When Sn2TeMoS8 (#156) is calculated with r2SCAN+rVV10, the cell volume per atom is 22 Å3/atom.
When Ag2ZnGeTe4 (I-42m) is calculated with hybrid DFT (HSE06), the cell volume per atom is 31 Å3/atom.
When Ge5C (#4) (+1.5% uniaxial deformation along [010]) is calculated with DFT (r2SCAN), the cell volume per atom is 17 Å3/atom.
We ran DFT-PBEsol on GeSe2 (#122) and found that its cell volume per atom is 27 Å3/atom.
When V2Ba3O8 (#166) is calculated with AM05, the cell volume per atom is 16 Å3/atom. Experiment gives it a volume of 15.79 Å³/atom (diffraction).
We ran SOGGA on CuSi2P3 (#44) and found that its cell volume per atom is 18 Å3/atom.
When AlYLaCd (#216) is calculated with hybrid DFT (HSE06), the cell volume per atom is 27 Å3/atom.
When BiFeLa3 (#160) ((0001)-plane biaxial strain: +2%) is calculated with vdW-DF3-opt1, the cell volume per atom is 29 Å3/atom.
When SnSrTe2 (#8) is calculated with hybrid DFT (HSE06), the cell volume per atom is 36 Å3/atom.
When ordered Mg0.6Zn0.4Te (#119) (+1.5% uniaxial deformation along [001]) is calculated with DFT (LDA), the cell volume per atom is 31 Å3/atom.
We ran DFT (r2SCAN) on wurtz-stannite CdCu2SiS4 (2.5 GPa) and found that its cell volume per atom is 19 Å3/atom. Experiment gives CdCu2SiS4 (Pmn21) at ambient pressure a volume of 19.24 Å³/atom (diffraction).
We ran MACE-MPA-0 (machine-learned potential) on NbZrGe2Sb2 (#99) ((001)-plane biaxial strain: -3%) and found that its cell volume per atom is 19 Å3/atom.